We ran GGA-PBEsol on Hf2GaC [P63/mmc] and found that its atomic volume is 15.9 Å³ per atom.
When Mg₄MnNbN₆ [C2] is calculated with r²SCAN, the atomic volume is 9.9 Å³ per atom.
When MgZr₂TiC₂N₂ [R3̄m] is calculated with r²SCAN, the atomic volume is 11.6 Å³ per atom.
We ran r2SCAN+rVV10 on Ti₁₅S₂₈ [P312] and found that its atomic volume is 19.5 Å³ per atom.
When BaPb₃ [Pm3̄m] (no spin) is calculated with r2SCAN+rVV10, the atomic volume is 32.6 Å³ per atom.
When Sr₁₂Fe₇WO₂₈ [P4mm] is calculated with r2SCAN+U, the atomic volume is 12.8 Å³ per atom.
We ran HSE on LiBa2AgSe2F2 [P-4m2] and found that its atomic volume is 22.2 Å³ per atom.
We ran r2SCAN+rVV10 on Sc₂Sn₃Br₁₂ [P2₁/m] and found that its atomic volume is 32.0 Å³ per atom.
When Cs₃C₁₄ [P3̄m1] is calculated with r2SCAN+rVV10, the atomic volume is 16.0 Å³ per atom.
We ran r²SCAN on Si(CN₂)₂ [I4₁22] and found that its atomic volume is 38.5 Å³ per atom.
When CsBaLa32As30 [P422] is calculated with r²SCAN, the atomic volume is 27.2 Å³ per atom.
When NaLi3Mg4Sb4O16 [I-42d] is calculated with r²SCAN, the atomic volume is 11.5 Å³ per atom.
When Ba₂CoSbO₆ [C2/m] is calculated with r2SCAN+U, the atomic volume is 13.8 Å³ per atom.
We ran r2SCAN+rVV10 on SeO₂ [I4/m] and found that its atomic volume is 21.4 Å³ per atom. Measurements on SeO2 (P42/mbc) find a volume of 14.58 Å³/atom (139 K, diffraction).
We ran r²SCAN on larnite (Ca₂SiO₄) and found that its atomic volume is 12.3 Å³ per atom. When it is measured, the volume is 12.33 Å³/atom (diffraction).
When Ti3NbC4 [Pm-3m] is calculated with r²SCAN, the atomic volume is 10.5 Å³ per atom.
When alpha-MnMoO4 [C2/m] is calculated with r2SCAN+U, the atomic volume is 14.4 Å³ per atom. Experimentally, it has a volume of 14.23 Å³/atom (diffraction).
We ran GGA-PBEsol on AlB2-type MgB2 [P6/mmm] and found that its atomic volume is 9.5 Å³ per atom. When it is measured, the volume is 9.68 Å³/atom (diffraction).
We ran r²SCAN on BaSrCa4Ru8Si8 [P4mm] and found that its atomic volume is 20.6 Å³ per atom.
When PdGaSn [F4̄3m] is calculated with GGA-PBEsol, the atomic volume is 19.7 Å³ per atom.
When Y₄HfN₅ [I4] is calculated with r²SCAN, the atomic volume is 13.9 Å³ per atom.
We ran r2SCAN+rVV10 on MgBeI₄ [I222] and found that its atomic volume is 37.9 Å³ per atom.
We ran r²SCAN on NiHg₃ [Fmmm] and found that its atomic volume is 21.2 Å³ per atom.
We ran r²SCAN on Sm₆Os₅Be₇ [P6₃/mcm] and found that its atomic volume is 16.6 Å³ per atom.